DFT results

Q: What does DFT (r2SCAN) give for a (010)-oriented surface of BiSn$_{3}$Ni$_{3}$ (space group Cm) (thickness t = 4.1 Å)?
A: The electronic DOS in a window of about ±0.2 eV centered on the Fermi energy is 0.653 states/eV per atom.

Q: What does DFT (r2SCAN) give for a (110) film of IrCoAl2 (about 8 Å thick, with Ni for the outermost Al)?
A: The magnetization M is 0.63 μB per atom.

Task: estimate the rVV10 result for the (001) surface of rock-salt ZrC (space group Fm-3m) (9.3 Å film) (remark: doubtful: it includes the strain energy of another functional's geometry).
Answer: surface energy γ 1.82 J/m²
In experiments on ZrC (Fm-3m), the mean surface energy is 0.9 J/m².

Q: What does DFT-PBEsol give for WTa (space group Cmme)?
A: The average volume per atom is 16.6 Å3/atom.

Q: What does DFT-PBEsol give for a neutral boron interstitial in niobium diphosphide (NbP$_{2}$) (space group C2/m) (periodic cell with 36 atoms)?
A: The maximum host-atom displacement is 0.271 Å.

Task: estimate the DFT (r2SCAN) result for a nitrogen dopant on an oxygen site (next to 3 Mg and 3 Zn) in ZnMg$_{2}$O$_{3}$ (space group P$\bar{3}$m1) (biaxial ε$_{∥}$ = +3% in (0001) ({111} in cubic indices), 1/12 substitution).
Answer: cell spin magnetic moment 1 μB and highest spin moment of any atom 0.415 μB

Task: estimate the DFT-PBE result for a zirconium dopant on a niobium site (site 1 of 2) in AlNbHfC (space group P$\bar{6}$m2) (with 25% zirconium).
Answer: electronic DOS in a window of about ±0.4 eV centered on the Fermi energy 0.344 states/eV per atom

Task: estimate the DFT (r2SCAN) result for thorium digermanide (ThGe$_{2}$) (space group I4$_{1}$/amd).
Answer: electronic DOS in a window of about ±0.2 eV centered on the Fermi energy 0.518 states/eV per atom

Q: What does DFT-PBEsol give for cubic Sn$_{3}$Y (remark: doubtful)?
A: The electronic DOS in a window of about ±0.2 eV centered on the Fermi energy is 0.485 states/eV per atom and the average Fermi velocity is 7.195 10⁵ m/s.

Task: estimate the DFT-PBE result for a hydrogen dopant on an oxygen site (site 3 of 8) in Zn$_{7}$MgO$_{8}$ (space group Pm) (sublattice concentration 1/16).
Answer: computed width of the largest electronic gap close to E$_{F}$ 1.496 eV and computed energy gap between occupied and unoccupied states 0.000 eV

Task: estimate the MACE-MPA-0 (machine-learned potential) result for the (100) surface of Ag2PdO2 (space group Immm) (9.2 Å film).
Answer: surface energy γ 1.08 J/m²

Task: estimate the r²SCAN+rVV10 result for the (001) surface of Ta2CrSi6 (space group C222) (19.4 Å film) (remark: doubtful).
Answer: work function φ 3.87 eV

Task: estimate the DFT-PBEsol result for a zinc dopant on a gallium site in gallium monoarsenide (GaAs) (space group I$\bar{4}$m2) (-3% biaxial strain in the (001) plane, 1/16 doping) (remark: doubtful).
Answer: substitution energy 0.50 eV

Q: What does DFT (r2SCAN) give for a neutral selenium monovacancy in Pb$_{4}$S$_{2}$SeTe (space group P$\bar{1}$) (periodic cell with 32 atoms)?
A: The computed width of the largest electronic gap close to E$_{F}$ is 0.417 eV and the computed energy gap between occupied and unoccupied states is 0.417 eV.

Task: estimate the DFT-PBE result for a neutral selenium monovacancy (site 2 of 4) in Ga$_{4}$FeAgSe$_{8}$ (space group C2) (28-atom supercell, referenced to the pure elements) (remark: doubtful).
Answer: formation energy 1.78 eV

Task: estimate the DFT (LDA) result for a sheet of alpha-germanium(II) selenide (2-layer).
Answer: valence band maximum below the vacuum level 4.77 eV
Experimentally, GeSe (orthorhombic layered, Pnma) has an ionisation energy of 5.48 eV (XPS).

Q: What does DFT-PBE give for the (001) surface of bcc Fe (space group Im-3m) (9.9 Å film)?
A: The work function φ is 3.88 eV.
Measurements on it find a work function of 4.68 eV (bcc, single crystal, (001) face).

Task: estimate the DFT-PBE result for the (100) surface of CeCu2SiGe (space group I4mm) (4.1 Å film).
Answer: work function φ 3.87 eV

Task: estimate the SCAN result for ZnMg (space group Amm2).
Answer: electronic DOS in a window of about ±0.4 eV centered on the Fermi energy 0.283 states/eV per atom

Task: estimate the DFT-PBEsol result for a (11$\bar{2}$0)-oriented surface of lithium iron dioxide (LiFeO$_{2}$) (space group R$\bar{3}$m) (thickness t = 5.6 Å).
Answer: magnetization M 0.75 μB per atom

Task: estimate the MACE-MPA-0 (machine-learned potential) result for PdMnGe (space group P$\bar{6}$2m).
Answer: average volume per atom 14.9 Å3/atom
As measured, it has a volume of 15.17 Å³/atom (diffraction).

Task: estimate the PET-OMat-S (machine-learned potential) result for a (11$\bar{2}$0)-oriented surface of K$_{3}$CsCl$_{4}$ (space group R$\bar{3}$m) (thickness t = 4.6 Å).
Answer: surface energy γ 0.19 J/m²

Task: estimate the rVV10 result for NbWS$_{2}$Te$_{2}$ (space group P3m1).
Answer: average volume per atom 23.3 Å3/atom

Q: What does DFT-PBEsol give for a (100)-oriented surface of SnSiO$_{4}$ (space group Pmn2$_{1}$) (thickness t = 5.9 Å)?
A: The valence band maximum below the vacuum level is 7.54 eV.

Task: estimate the HSE06@PBE result for a (010)-oriented surface of SnGe$_{2}$Te$_{3}$ (space group Cm) (thickness t = 8.6 Å).
Answer: computed band gap E$_{g}$ 1.01 eV

Task: estimate the DFT (r2SCAN) result for a (11$\bar{2}$0)-oriented surface of Ge$_{7}$C (space group P3m1) (thickness t = 7.6 Å).
Answer: electron affinity (EA) 4.43 eV

Q: What does HSEsol give for a (111)-oriented surface of cuprite (red copper oxide) (thickness t = 12.2 Å)?
A: The computed minimum direct energy gap is 1.846 eV.
In experiments on bulk Cu2O (cuprite, Pn-3m), the band gap is 2.1 eV.

Task: estimate the DFT-PBEsol result for a neutral iridium monovacancy in rutile-type iridium(IV) oxide (periodic cell with 24 atoms).
Answer: average nearest-neighbor outward relaxation at the defect site 0.096 Å and maximum host-atom displacement 0.134 Å

Task: estimate the DFT (r2SCAN) result for a (010)-oriented surface of ZnHgCd$_{3}$Te$_{5}$ (space group Cm) (thickness t = 9.1 Å).
Answer: electron affinity (EA) 3.70 eV

Task: estimate the PW91 result for a neutral nickel-on-niobium antisite in NiNbSi (space group F$\bar{4}$3m) (24-atom supercell, referenced to the pure elements).
Answer: formation energy -0.05 eV

Q: What does WC give for Al$_{8}$CuCoRu$_{2}$ (space group P4/mmm)?
A: The average volume per atom is 16.1 Å3/atom.

Task: estimate the DFT-PBE result for HfGeSi$_{2}$O$_{8}$ (space group P2$_{1}$).
Answer: average electron effective mass 0.70 m₀